* Al1 As2 Ga5 P4 (P3m1, trigonal): r²SCAN+D3(BJ) (remark: doubtful: it includes the strain energy of another functional's geometry) formation energy -0.33 eV per atom
* Na2YAuI5Br (P1): PET-OMat-S (machine-learned potential) volume 39.4 Å³ per atom
* Y2O3 (Pbcn), at 20 GPa: DFT-r2SCAN longest distance from Y to its first shell of neighbours 2.319 Å, change in volume -9.803 %
* Cd3 Se2 Te3 Zn2 (R3m, rhombohedral), (0001) biaxial strain, ε = +1.5%: DFT-HSE06 calculated band gap 1.24 eV
* As1 Pd5 Sn1 (P4/mmm, tetragonal): MS-PBEl formation energy -0.54 eV per atom
* β-PbO (Pbcm): rVV10 volume 20.0 Å³ per atom; vs measured: volume = 19.22 Å³/atom (diffraction)
* ScSbO4 (P2/c): SevenNet-l3i5+D3(BJ) (machine-learned potential) (remark: without LO-TO splitting) highest zone-center phonon 737 cm⁻¹
* TaNb2Co6Ga3 (Immm): DFT-HSE06 volume 13.2 Å³ per atom
* Al2 C1 O1 (I-42d, tetragonal): DFT-PBEsol formation energy -1.26 eV per atom
* tetragonal SrCuO$_{2}$, +4.5% [110]/[001] shear strain: DFT-r2SCAN density of states within about 0.2 eV of the Fermi level 0.173 states/eV per atom, mean Fermi velocity 6.939 10⁵ m/s, energy relative to the unstrained cell 4.585 meV/atom, shear stress 2.486 GPa
* Al1 Bi2 O6 Sc1 (Cm, monoclinic): r²SCAN+D3(BJ) mean electronic relative permittivity 5.182, long-wavelength refractive index (mean over directions) 2.276
* F6 He2 Mg1 Ti1 (Fm-3m, cubic): DFT (LDA) (remark: doubtful) electron effective mass 4.96 electron masses
* Ca2 Mg1 Se3 (P-3m1, trigonal), in the Ca$_{2}$MgS$_{3}$ lattice: DFT-HSE06 calculated smallest direct gap 3.897 eV
* Lu1 Pd2 Sn1 (Fm-3m, cubic): DFT-HSE06 volume 18.7 Å³ per atom; vs measured: volume = 18.34 Å³/atom (diffraction)
* Cd4HgZnTe6 (P3m1): r²SCAN+SOC electron effective mass 0.06 electron masses
* Ge4 S1 Se1 Te2 (R3m, rhombohedral), pressurized to 1.5 GPa: PET-MAD-S 1.6 (machine-learned potential) lowest optical phonon at the zone centre (negative if imaginary) 51.03 cm⁻¹
* Li4 N6 Si1 Sn1 Sr3 (Cm, monoclinic): r²SCAN+rVV10 (remark: doubtful) hole mass (harmonic mean over directions) 1.164 m_e
* orthorhombic BaF2 (Pnma): DFT-r2SCAN calculated band gap 7.74 eV; vs measured: BaF2 (fluorite, Fm-3m): band gap = 10.59 eV (low temperature)
* Ba2 O6 Ti1 Zr1 (Fm-3m, cubic), uniaxially strained by -0.75% along [111]: DFT-PBEsol static dielectric constant 107.6
* Be1 Cu1 P1 (R-3m, rhombohedral): DFT-PBEsol calculated smallest direct gap 1.472 eV
* Se8 Ta2 W1 Zr1 (P3m1, trigonal): rVV10 formation energy -0.73 eV per atom
* GeO2 (P21/c), on the lattice of TiO2: mBEEF calculated band gap 2.26 eV; vs measured: unstrained GeO2 (rutile, P42/mnm): band gap = 4.68 eV (10 K, optical absorption)
* N1 Zn2 (Pnnm, orthorhombic), in the Co$_{2}$N lattice: DFT-r2SCAN mean distance to the nearest neighbour 1.878 Å, mean distance from the Zn site to its 3 nearest neighbours 1.912 Å
* Ba1 Bi1 Hg1 K1 (F-43m, cubic): DFT-r2SCAN volume 37.1 Å³ per atom
* Cu1 Ni1 V1 (P-6m2, hexagonal): DFT-r2SCAN lowest optical phonon at the zone centre (negative if imaginary) -170.2 cm⁻¹
* Ca3Sb2S4Te2 (R-3m): rVV10 volume 26.9 Å³ per atom
* Ge1 S1 Sc1 (P4/nmm, tetragonal), in the YGeS lattice: DFT-r2SCAN mean distance to the nearest neighbour 2.715 Å, mean distance from the Sc site to its 9 nearest neighbours 2.995 Å
* Mn2FeZn (F-43m): DFT-PBEsol (remark: doubtful) calculated band gap 0.00 eV
* Cu2 Ga2 Sc1 Y1 (P-3m1, trigonal), pressurized to 3 GPa: DFT-r2SCAN lowest optical phonon at the zone centre (negative if imaginary) 90.10 cm⁻¹
* ZrAuGaSn (P-1): DFT-HSE06 volume 19.2 Å³ per atom
* Ge4I5Br3 (Cm): rVV10 shear modulus (Hill average) 9.83 GPa, Young's modulus (Hill average) 25.23 GPa, highest zone-centre vibration of the computed cell 169.8 cm⁻¹, energy of mixing from GeI2 and GeBr2 in the P-3m1 structure 6.804 meV/atom, Poisson's ratio (Hill average) 0.283
* Co1 Fe1 Pt2 (I-4m2, tetragonal): DFT-HSE06 (remark: not the ground state) formation energy -0.41 eV per atom